Calculated properties

HgHf2Ti (P4/mmm)
functional: HISS
lowest zone-center optical phonon frequency (negative if imaginary): 74.23 cm-1

orthorhombic PbMg₃Se₂Te₂ (Amm2)
functional: r2SCAN meta-GGA
static relative permittivity: 11.0

rhombohedral CdAlSbSe (R3m)
functional: DFT (PBEsol)
E_f: -0.37 eV/atom

CdP2 (Pna21), +2.4% biaxial strain in the (001) plane
functional: PET-OMat-S (machine-learned potential)
strain energy per atom: 7.572 meV/atom
⟨σ∥⟩ (tension positive): 2.041 GPa

cubic ZrNi₃B (Pm-3m)
functional: rSCAN
cell volume per atom: 11.9 A^3/atom

3R-WS₂
functional: GFN1-xTB (tight binding)
remark: doubtful: it relaxed to a cell whose proportions differ from the given one's by over 8%
cell volume per atom: 17.0 A^3/atom
measured: volume 17.74 Å³/atom (diffraction)

tetragonal MgAg₂GeS₄ (I-42m)
functional: DFT-LDA
E_f: -0.60 eV/atom

cubic ZrMoW₄ (F-43m)
functional: HSE06 hybrid DFT
computed energy gap: 0.00 eV

cubic Ca₃InN (Pm-3m)
functional: SevenNet-l3i5 (machine-learned potential)
Voigt–Reuss–Hill shear modulus: 29.54 GPa
Hill Young's modulus EH: 74.48 GPa
c11: 92.25 GPa
c12: 31.72 GPa
c44: 29.06 GPa
Poisson's ratio νH in the Hill approximation: 0.261

hexagonal KScPo₂ (P6₃/mmc)
functional: DFT (PBEsol)
E_f: -0.98 eV/atom

tetragonal LaNi₂Ga₂ (I4/mmm)
functional: PET-OMat-S (machine-learned potential)
cell volume per atom: 17.8 A^3/atom

tetragonal Rb₂MnI₄ (I4/mmm), (001) biaxial strain, ε = -2.25%
functional: MACE-MPA-0 (machine-learned potential)
cell volume per atom: 43.7 A^3/atom